First-principles data

Compound  Symmetry  System  Theory  Result  expt.
Ga2Fe2Se5  P-3m1  keeping the Fe2Ga2S5 lattice  r2SCAN+rVV10  mean distance to the closest neighbouring atom 2.373 angstrom  -
PtRb4As2  R-3m  -  PET-OMat-S (machine-learned potential)  isotropic shear modulus μ (Hill approximation) 6.08 GPa; Young's modulus (Voigt–Reuss–Hill average) 15.90 GPa; elastic constant C11 23.50 GPa; elastic constant C12 10.46 GPa; elastic constant C13 7.43 GPa; elastic constant C33 26.88 GPa  -
ZnPbMg2Te4  Pm  +1% [100] uniaxial strain  HSE06 hybrid DFT  calculated minimum direct band gap 2.079 eV; median energy of optical excitations 4.701 eV  -
beta-InSe  P63/mmc  at 0.5 GPa  LDA (VWN)  calculated bandgap energy 0.24 eV  InSe (P63/mmc): band gap 1.34 eV (as the energy of the lowest free exciton, at 17 K, by optical absorption, on a single crystal)
Na2SrSiTe4  I222  -  r2SCAN meta-GGA  reciprocal of the direction-averaged inverse hole effective mass 0.724 m_e  -
CaMn2O5  Pmmn  +2% uniaxial strain along [001]  SevenNet-0 (machine-learned potential)  volume 11.0 A^3/atom  -
AuFeZr2  Pmc2_1  -  DFT (PBEsol)  volume 17.9 A^3/atom  -
NaCl-type RbH  -  -  GW (G₀W₀@PBE)  calculated minimum direct band gap 5.122 eV  band gap 4.91 eV (powder, optical transmission)
FeSi2  Cmce  (100) in-plane biaxial strain of +3%, no out-of-plane cell relaxation  PBEsol0  calculated minimum direct band gap 2.337 eV; energy relative to the unstrained structure 35.68 meV atom⁻¹; mean in-plane stress σ_∥ (positive = tensile) 14.99 GPa  unstrained FeSi2 (β, Cmce): smallest direct gap 0.85 eV
MgPbSSe  R3m  -  DFT (PBEsol)  volume 22.9 A^3/atom  -
Cu2BaGeS4  I-42m  -  DFT (PBEsol)  volume 20.9 A^3/atom  Cu2BaGeS4 (P31): volume 21.65 Å³/atom (diffraction)
Bi3SnGaZn  Imm2  -  HISS  volume 33.3 A^3/atom  -
CdO  P6_3mc  -  CAM-B3LYP  calculated minimum direct band gap 3.834 eV; median energy of optical excitations 9.697 eV  CdO (Fm-3m): smallest direct gap 2.2 eV
V2Sr3Se7  I4/mmm  at 3 GPa  DFT (PBEsol)  magnetic moment 0.18 μ_B/atom  -
In5AlP4As2  P3m1  +2% biaxial strain in the (11-20) plane  r2SCAN meta-GGA  calculated minimum direct band gap 0.418 eV  -
ordered TiIn0.5Al0.5  P4/mmm  -  DFT (PBEsol)  calculated bandgap energy 0.00 eV  -
B5PAs3Sb  R3m  (10-10) plane strained biaxially by +3%  DFT (PBEsol)  energy relative to the unstrained structure 25.08 meV atom⁻¹; mean in-plane stress σ_∥ (positive = tensile) 9.055 GPa  -
Ga4In2SeS5  Cm  -  PBEsol+D3(BJ)  reciprocal of the direction-averaged inverse hole effective mass 0.322 m_e  -
Mo4Ta2C3  C2/m  C2/m ordering, 44% unlike pairs  DFT (PBEsol)  volume 12.7 A^3/atom  -
CuRu2Ti3  P4/mmm  uniaxial [001] strain of +2.4%, laterally clamped  DFT (PBEsol)  N(E) within ~0.2 eV of E_F 0.706 states/eV per atom; energy relative to the unstrained structure 5.637 meV atom⁻¹; stress along the uniaxial loading direction (positive for tension) 5.666 GPa  -
AlAu2Zr  P6_3/mmc  (0001) in-plane biaxial strain of -2.4%, no out-of-plane cell relaxation  DFT-LDA  N(E) within ~0.2 eV of E_F 0.516 states/eV per atom; energy relative to the unstrained structure 26.52 meV atom⁻¹; mean in-plane stress σ_∥ (positive = tensile) -10.62 GPa  -
AlCrGaInO6  R3  120° spiral magnetic order  HISS  largest local spin magnetic moment μ_spin 2.441 Bohr magnetons; magnetic energy difference ΔE vs. the FM-start calculation 0.290 meV per Cr atom  -
Ag2TeCl6  R-3  (11-20) plane strained biaxially by -0.5%  HSE06+D3(BJ)  calculated minimum direct band gap 3.581 eV  -
Zr2HfLuN4  P2/m  -  HSE06 hybrid DFT  volume 12.1 A^3/atom  -